First-principles data

tetragonal AlZnCuMn (P4mm, no. 99); MACE-MPA-0 (machine-learned potential); heat of formation -0.16 eV atom⁻¹
Ag3Cu3Sn2 (Pmm2), +2% biaxial strain in the (001) plane; PBEsol (remark: doubtful); strain-induced change in total energy 3.868 meV/atom
rhombohedral Zr3CN (R3c, no. 161); PBEsol (remark: doubtful: it includes the strain energy of another functional's geometry); heat of formation -1.15 eV atom⁻¹
hexagonal CoNbSi (P-62m, no. 189); PBEsol; atomic volume 13.1 Å3/atom
cubic Ba2BiTaO6 (Fm-3m); SevenNet-0+D3(BJ) (machine-learned potential); atomic volume 16.1 Å3/atom
rhombohedral Mo2Ta2O11 (R-3m, no. 166), +0.75% [11-20] uniaxial strain; PBE+D3(BJ); cell length a 5.676 angstrom; c 25.18 angstrom; theoretical density 5.148 g cm⁻³; average nearest-neighbour interatomic distance 1.815 angstrom; minimum first-shell distance around Ta 1.919 angstrom; longest Ta bond length in the first coordination shell 2.053 angstrom [measured: unstrained Mo2Ta2O11 (R-3m): a = 5.625, c = 25.151 Å (296 K, powder X-ray diffraction)]
LiAuO (Fddd), at 10 GPa; PBE; cell length a 7.630 angstrom; b-axis length 7.876 angstrom; c 9.478 angstrom; theoretical density 10.26 g cm⁻³; average nearest-neighbour interatomic distance 1.970 angstrom; minimum first-shell distance around Au 2.082 angstrom
monoclinic NiPt3Ge2Si2 (Pm, no. 6), (001) biaxial strain, ε = -1.5%; PBEsol; cell length a 5.492 angstrom; b-axis length 3.501 angstrom; c 6.047 angstrom; theoretical density 12.07 g cm⁻³; average nearest-neighbour interatomic distance 2.407 angstrom; minimum first-shell distance around Pt 2.408 angstrom